DFT results

crystal & symmetry & case & lab value & functional & magnetic moment [μB/atom] \\
\hline
V$_{2}$SeTe & C2/m, no. 12 & - & - & PW91 & 0.84 \\
HfNbTi2O8 & Cmm2 & at 10 GPa & - & optB88-vdW & 0.05 \\
ScFe2 & Fd-3m & - & ScFe2 (P63/mmc): saturation moment per atom 0.7733 μB (powder, 4 K, magnetometry) & GGA-PBEsol & 0.84 \\
NaCrTeS$_{4}$ & P2/m, no. 10 & ε_[010] = -4.5%, uniaxial & - & GGA-PBE & 0.43 \\
VSSe & - & nanosheet, +0.5% equibiaxial in-plane strain & - & LDA & 0.00 \\
Mo$_{2}$CrN$_{3}$ & P$\bar{3}$m1, no. 164 & at a pressure of 1.5 GPa & - & GGA-PBE & 0.45 \\
PtNi3 & P2/m & at 8 GPa & Ni0.75Pt0.25 (alloy) at ambient pressure: saturation moment per atom 0.44 μB & GGA-PBEsol & 0.49 \\
FeSO$_{3}$F & P2$_{1}$/c, no. 14 & - & - & PBE+U & 0.00 \\